crystal, symmetry, system, expt., functional, remark, result
fluorite HfO₂, -, under 12 GPa, HfO2 (P21/c) at ambient pressure: highest zone-centre phonon = 773 cm⁻¹ (Raman scattering), DFT-PBE, without LO-TO splitting, highest optical phonon frequency at Γ 611 cm⁻¹
tetragonal scheelite KO₄I, -, -, formation enthalpy = -112.8 kcal/mol (298 K), DFT (LDA), -, heat of formation -0.83 eV per atom
KBaAu₂Al₂, "Cm, #8", -, -, PET-OMat-S (machine-learned potential), -, volume 26.9 Å³ per atom
TiMoS₄, "P6̄m2, #187", -, -, GFN1-xTB (tight binding), doubtful: it relaxed to a cell whose proportions differ from the given one's by over 8%, elastic stiffness constant C33 79.85 GPa; elastic stiffness constant C44 3.74 GPa
Ge₂CO₆, "C222, #21", -, -, PBEsol+D3, -, me* 0.48 m0
LaLuO₃, "P3m1, #156", -, -, DFT-PBE, -, wavenumber of the lowest-lying optical phonon at the Brillouin zone centre (negative if imaginary) 98.02 cm⁻¹
CdSbScS₄, "I4̄, #82", -, -, PET-OMAD-S (machine-learned potential), without LO-TO splitting, highest optical phonon frequency at Γ 343 cm⁻¹
ordered W₀.₅Mo₀.₅O₂, "P6̄m2, #187", (0001) plane strained biaxially by -1%, -, PBE+D3(BJ), -, volume 11.3 Å³ per atom